Calculated properties

Gd2Cu6P5 [I4/mmm] / PBE+U / volume 16 Å³ per atom
HfZrSi2 [P4/mmm] / r2SCAN meta-GGA / volume 19 Å³ per atom
hexagonal GaAs [P6_3/mmc, no. 194] / PBE+D3 / volume 19 Å³ per atom; vs measured: GaAs (F-43m): volume 22.59 Å³/atom (diffraction)
MgCd7Se3Te5 [Cm], -0.5% uniaxial strain along [010] / PET-OMAD-S (machine-learned potential) / volume 32 Å³ per atom
tetragonal Li2PbTiO4 [I-4m2, no. 119] / DFT (PBE) / volume 13 Å³ per atom
tetragonal AlCu [P4/mmm, no. 123] / DFT (PBE) / volume 13 Å³ per atom; vs measured: AlCu (C2/m): volume 14.03 Å³/atom (diffraction)
tetragonal WMoO6 [P4/n, no. 85] / DFT (PBEsol) / volume 13 Å³ per atom
monoclinic InGa2AlO6 [Cm, no. 8] / SevenNet-l3i5 (machine-learned potential) / volume 12 Å³ per atom
NaYSi2O6 [P4/mmm], at 4 GPa / PET-OMAD-S (machine-learned potential) / volume 9 Å³ per atom
HfZrTi2O8 [Pm] / MACE-MPA-0 (machine-learned potential) / volume 11 Å³ per atom
wurtzite CdS, -1.2% biaxial strain in the (11-20) plane / DFT-LDA / volume 24 Å³ per atom; vs measured: unstrained CdS (P63mc): volume 25.12 Å³/atom (diffraction)
monoclinic Mo2SeTe3 [Pm, no. 6] / PBE+D3(BJ) / volume 23 Å³ per atom
trigonal Se / DFT (PBE) (remark: doubtful) / volume 29 Å³ per atom; vs measured: volume 26.10 Å³/atom (diffraction)
orthorhombic V3GeN [Cmcm, no. 63], at 5 GPa / r2SCAN meta-GGA / volume 11 Å³ per atom
monoclinic Cu2Al2SSe3 [C2, no. 5] / DFT (PBE) / volume 21 Å³ per atom
tetragonal NbGeSb [P4/nmm, no. 129], +1.5% uniaxial strain along [110] / DFT (PBEsol) / volume 19 Å³ per atom